At the PBEsol level, Ba₂O₆SnTi (#225) shows a frequency of the lowest Γ-point optical mode (negative values denote imaginary frequencies) of 122.9 cm^-1.

According to SevenNet-0 (machine-learned potential), Ge₂InSbTe₅ (#164) (P-3m1 order with 33% unlike pairs) (remark: doubtful: it includes the strain energy of another functional's geometry) has an energy relative to the P3m1 ordering of -0.282 meV per atom.

According to PBE, FeGaLa₂O₆ (#148) (remark: not the ground state) has a formation energy of -2.49 eV/atom.

At the PW91 level, TiCoCuAl (P4mm) shows an electronic DOS in a window of about ±0.2 eV centered on the Fermi energy of 0.696 states/eV per atom and an average v_F of 3.006 10⁵ m/s.

According to PBEsol, GeSe (Pnma) has a mean atomic volume of 21.7 Å³ per atom. In the lab, it shows a volume of 22.57 Å³/atom (diffraction).

According to r2SCAN, Ca₂O₆TiZr (#25) (remark: doubtful: it includes the strain energy of another functional's geometry) has a formation energy of -3.44 eV/atom.

According to r2SCAN, Si₈Ti₇Zr (#47) has an electronic DOS in a window of about ±0.4 eV centered on the Fermi energy of 0.503 states/eV per atom.

At the PBE+U level, Cu₂F₇LiMn (#2) shows a formation energy of -2.31 eV/atom.

According to PBEsol, CaO₆PbZr₂ (#121) has a formation energy of -2.96 eV/atom.

At the LDA level, Be2Ir4GaAl (R-3m) (+0.8% biaxial strain in the (0001) plane) shows an electronic DOS in a window of about ±0.2 eV centered on the Fermi energy of 0.280 states/eV per atom.

At the PBEsol level, a free-standing 2D crystal of O₃PbSe shows a directional harmonic mean hole mass ⟨1/m_h*⟩⁻¹ of 2.246 m_0.

According to PBE+U, BiMn₇O₁₂ (#8) has a max. atomic spin moment m_s of 4.040 μ_B.

At the PBE level, Rh₆TaW (#123) shows an electronic DOS in a window of about ±0.2 eV centered on the Fermi energy of 0.574 states/eV per atom, a G_H of 163.1 GPa, a VRH Young's modulus of 409.1 GPa, an elastic stiffness constant C11 of 444.4 GPa, an elastic stiffness constant C12 of 194.6 GPa and an elastic stiffness constant C13 of 194.0 GPa.

At the PBE level, BiBrHg₂ (#166) (at 6 GPa) shows a mean atomic volume of 27.0 Å³ per atom.

At the MACE-MPA-0 (machine-learned potential) level, Ge₂O₆TiZr (#25) (at 3 GPa) shows a mean atomic volume of 13.4 Å³ per atom.

According to PBE, GeS (#225) (on the lattice of GeSe) has a computed direct gap E_g,dir of 0.309 eV. In experiments on unstrained GeS (Pnma), the smallest direct gap is 1.6 eV (single crystal, room-temperature absorption).

At the PBE level, HoNiSi₄ (#140) shows a formation energy of -0.33 eV/atom.

According to PBE, GeO₈SiZn₄ (#82) (+2% uniaxial strain along [110], other dimensions held) (remark: doubtful) has a directional harmonic mean hole mass ⟨1/m_h*⟩⁻¹ of 3.539 m_0.

At the rigid-ion Morse (force field) level, Ge₂MgO₆Zn (#146) (+1.6% uniaxial strain along [0001]) shows an E(ε) − E(0) of 2.194 meV per atom and a uniaxial stress σ (positive in tension) of 4.410 GPa.

According to PBE, PtSiTi (#62) has an a of 6.371 Å, a cell parameter along the b axis of 3.815 Å, a lattice parameter c of 7.396 Å, a density of 10.01 g cm⁻³ and a nearest-neighbor distance averaged over all atoms of 2.484 Å. Measurements on PtSiTi (Pnma) find a = 6.336, b = 3.802, c = 7.337 Å (powder XRD, on the paper's own axes).

According to SevenNet-l3i5 (machine-learned potential), Ge₃N₈Sn₃ (#166) has a frequency of the lowest Γ-point optical mode (negative values denote imaginary frequencies) of 60.81 cm^-1.

According to PBE, Al₂GaN₃ (#164) (-1.2% biaxial strain in the (0001) plane) has an out-of-plane strain ε_⊥ for the (0001) orientation of 0.266 %.

According to PBE, LiMnAsO4 (Pnma) (-0.5% uniaxial strain along [001]) (remark: not the ground state) has an effective mass of electrons of 0.42 m_0.

According to r2SCAN, C15 HfW₂ (#227) has a mean atomic volume of 18.2 Å³ per atom. Experiment gives HfW2 (Fd-3m) a volume of 18.28 Å³/atom (diffraction).

According to PBEsol, cubic Cl₂Sr has a ΔE (vs. Pnnm phase) of -56.82 meV per atom.

According to MACE-MPA-0 (machine-learned potential), Ni₃PdPt₄Si₈ (#6) (-2.4% biaxial strain in the (001) plane) has an E(ε) − E(0) of 12.40 meV per atom and an average in-plane stress (tensile positive) of -6.034 GPa.

According to PBEsol, C₂La (#139) (on the lattice of YC2) has a frequency of the lowest Γ-point optical mode (negative values denote imaginary frequencies) of 372.4 cm^-1.

According to r2SCAN+D3(BJ), InS (#12) has a density of 5.166 g cm⁻³, a nearest-neighbor distance averaged over all atoms of 2.546 Å, an a of 11.56 Å, a cell parameter along the b axis of 3.954 Å, a lattice parameter c of 4.415 Å and a β angle of the conventional unit cell of 110.7 degrees. As measured, InS (orthorhombic, Pnnm) has a density of 5.2 g/cm³ (298 K).

At the PBEsol level, Ga₃InP₄ (#160) (-1.5% biaxial strain in the (0001) plane) (remark: doubtful) shows an average ε_∞ of 10.84 and a polarization-averaged long-wavelength refractive index of 3.292.

According to PBEsol, BiFe₂O₆Sc (#146) (spins alternating (0001) planes) has a density of 6.697 g cm⁻³ and a nearest-neighbor distance averaged over all atoms of 2.006 Å.

At the PBE+U level, CGdPt₂ (#180) shows a max. atomic spin moment m_s of 6.900 μ_B.

According to PBE, wurtzite InSb (P63mc) (+2.4% uniaxial strain along [11-20]) has a lattice parameter c of 7.671 Å, a density of 5.319 g cm⁻³, a nearest-neighbor distance averaged over all atoms of 2.872 Å, a minimum distance from In to its nearest neighbors of 2.872 Å, a maximum distance from In to its first-shell neighbors of 2.892 Å and a strain averaged over the two transverse directions of -0.636 %. In experiments on InSb (P63mc), a = 4.571, c = 7.522 Å (nanostructure, X-ray diffraction). In experiments on unstrained InSb (F-43m), the density is 5.76 g/cm³ (single crystal).